Simulation summary

When zincblende CdTe (+0.8% uniaxial strain along [001]) is calculated with DFT-PBE, the average volume per atom is 36 Å³ per atom. In the lab, unstrained CdTe (F-43m) shows a volume of 34.01 Å³/atom (diffraction).
We ran DFT (LDA) on BiSbS3 in R3m (at 8 GPa) and found that its average volume per atom is 20 Å³ per atom.